Calculated properties

Q: What does SCAN+rVV10 give for a sheet of CdI2?
A: The ionization energy is 6.7 eV.

Q: What does r²SCAN+D3(BJ) give for a (101̄1)-oriented SrTiO₃ surface (#148) (film thickness 17.8 Å)?
A: The ionization energy is 4.7 eV.
When SrTiO3 (cubic perovskite, Pm-3m) is measured, the ionisation energy is 7.5 eV ((001) face, photoelectron spectroscopy).

Q: What does AM05 give for a (100)-oriented BaAgSF surface (#129) (film thickness 12.6 Å)?
A: The ionization energy is 3.8 eV.

Task: estimate the HSE result for a (100)-oriented AcOBr surface (#129) (film thickness 10.7 Å).
Answer: ionization energy 6.1 eV

Q: What does HSE give for a (112̄0)-oriented Ti₃Pt₂NiGe₃ surface (#156) (film thickness 4.1 Å)?
A: The ionization energy is 4.4 eV.

Q: What does r²SCAN+D3(BJ)-ATM give for the (010) surface of Cs2Sb (Pnma) (9.5 Å film) (remark: doubtful: the k-mesh, or the interpolation on it, may be too coarse)?
A: The ionization energy is 1.6 eV.

Q: What does r²SCAN give for a (112̄0)-oriented CsNa₅Bi₂ surface (#156) (film thickness 13.6 Å)?
A: The ionization energy is 3.1 eV.

Task: estimate the LDA result for a (010)-oriented Pb₄SSe₃ surface (#12) (film thickness 10.7 Å).
Answer: ionization energy 4.8 eV

Q: What does mTASK give for a (100) surface slab of RbIn₄I₅ (~11 Å thick ({310} of the parent cubic lattice), outermost In replaced by Au)?
A: The ionization energy is 4.9 eV.

Q: What does r²SCAN give for a (112̄0)-oriented In₄GaAs₃Sb₂ surface (#160) (film thickness 8.7 Å)?
A: The ionization energy is 5.0 eV.

Task: estimate the HSE result for the (010) surface of CdZn4Se4Te (Imm2) (4.1 Å film).
Answer: ionization energy 5.5 eV

Task: estimate the SCAN+rVV10 result for a 2D form of ZnB₂C₈N₈ (#164) (1L).
Answer: ionization energy 10.1 eV